1. B32 LiAl: DFT-PBEsol DOS near E_F (about ±0.2 eV) 0.180 states/eV per atom, mean Fermi velocity ⟨v_F⟩ 5.529 10⁵ m/s
2. trigonal TaVC (tantalum vanadium carbide) (P3m1, No. 156), (112̄0) slab, 6.0 Å thick layer: DFT-PBE DOS near E_F (about ±0.2 eV) 0.976 states/eV per atom
3. orthorhombic Ti₂SiGe (Cmmm, No. 65), (010) slab, 8.6 Å thick layer: DFT-PBEsol average nearest-neighbour interatomic distance 2.610 Å, film thickness t from the outermost nuclear positions 6.681 Å, shortest interatomic distance 2.597 Å
4. orthorhombic Cd₂ZnS₂Se (Imm2, No. 44): DFT-PBE unit-cell edge length a 4.112 Å, b-axis length 4.146 Å, length of lattice vector c 17.73 Å, crystallographic density D_x 4.762 g/cc, average nearest-neighbour interatomic distance 2.498 Å, shortest interatomic distance 2.406 Å
5. cubic Zn₄SnSiO₈ (F4̄3m, No. 216): r²SCAN+D3(BJ)-ATM static ε_r 14.0
6. tetragonal LaCuOTe (P4/nmm, No. 129), (100) slab, 10.3 Å thick layer: DFT-PBEsol valence band maximum below the vacuum level 3.19 eV
7. tetragonal RhCuAl₄ intermetallic (I422, No. 97), Al_Cu×, calculated in a cell of 24 atoms: DFT-PBE DOS near E_F (about ±0.4 eV) 0.426 states/eV per atom
8. antifluorite Li2Se (Fm-3m), (111) surface, 10.3 Å film: PBEsol+D3 conduction band minimum below the vacuum level 0.96 eV
9. MnS, (001) film, about 12 Å thick, with Ni for the outermost Mn: DFT-PBEsol DOS near E_F (about ±0.2 eV) 0.602 states/eV per atom, spin polarization P close to the Fermi level 34.21 %, largest local magnetic moment (spin contribution) 3.830 Bohr magnetons
10. orthorhombic NaO₄Cl (Cmcm, No. 63): PW91 (remark: doubtful: it includes the strain energy of another functional's geometry) formation energy from the elements -0.46 eV per atom; vs experimental value: formation enthalpy = -383.3 kJ/mol (298 K)
11. monoclinic Ta₂PdSe₆ (tantalum palladium selenide) (C2/m, No. 12): PBE+D3(BJ) unit-cell edge length a 12.29 Å, b-axis length 3.356 Å, length of lattice vector c 10.34 Å, crystallographic density D_x 8.138 g/cc, average nearest-neighbour interatomic distance 2.532 Å, β (conventional cell) 115.7 degrees; vs experimental value: a = 12.418, b = 3.369, c = 10.395 Å (layered monoclinic, single crystal, 100 K, synchrotron single-crystal XRD, on the paper's own axes)
12. tetragonal Li₄RhH₄ (lithium rhodium hydride) (I4/m, No. 87), (001) slab, 6.0 Å thick layer: DFT (r2SCAN) work function 3.10 eV